Computed values

PbSb2O6 [P-31m] was studied in r2SCAN, where its calculated energy band gap equals 2.54 eV. In experiments on PbSb2O6 (P-31m), the optical gap is 3.54 eV (taking the edge as indirect, at an unstated temperature, by diffuse reflectance, on a powder).

Within evGW0@r2SCAN, a two-dimensional structure of Sn3S4Se2 [R3] (1 ML) is found to have a calculated energy band gap of 3.13 eV.

Within HSE06, a (11-20) slab of ScZn2 [P6/mmm] (film thickness 10.7 Å) is found to have a calculated energy band gap of 0.00 eV.

Within HSE06@PBE, the (10-10) surface of wurtzite CdSe [P63mc] (11.2 Å film) is found to have a calculated energy band gap of 1.90 eV. In the lab, bulk CdSe (α, P63mc) shows a band gap of 1.74 eV (298 K).

A (100)-oriented film of Sc2Se (thickness: approx. 7 Å) was studied in PBEsol, where its calculated energy band gap equals 0.00 eV.

The (110) surface of SnGe3 [I-42d] (10.4 Å film, hydrogen-capped) was studied in HSE06, where its calculated energy band gap equals 1.18 eV.

A (311) slab of L12-ordered Fe3Pt (film thickness 4.4 Å) was studied in HSE06, where its calculated energy band gap equals 0.00 eV.

A (110)-oriented film of Zr3Ag5 (approximately 7 Å thick, with Au on the outermost Ag sites) was studied in HSE06, where its calculated energy band gap equals 0.00 eV.

Within PBEsol, orthorhombic perovskite LaInO3 is found to have a calculated energy band gap of 2.87 eV.

A (010)-oriented film of LaCo2Zn5 (thickness ≈ 7 Å, indices referred to the ordered cell, Cd substituted for the outermost Zn) was studied in TM, where its calculated energy band gap equals 0.00 eV.

Ru3Ge [P63/mmc] was studied in HSE06, where its calculated energy band gap equals 0.00 eV.

Within r2SCAN, K2CdGeS4 [I-42m] is found to have a calculated energy band gap of 3.05 eV.

A (110) slab of Ti2Ni2AlBi [I-42d] (film thickness 6.2 Å) was studied in HSE06, where its calculated energy band gap equals 0.00 eV.

Within HSE06, Pd5Ag [C2/m] is found to have a calculated energy band gap of 0.00 eV.

Within HISS, a (100) slab of MgZn2WN4 [I-42m] (film thickness 4.7 Å) is found to have a calculated energy band gap of 1.59 eV.

The (100) surface of CaIr2In7 [I4/mmm] (9.1 Å film) was studied in HSE06, where its calculated energy band gap equals 0.00 eV.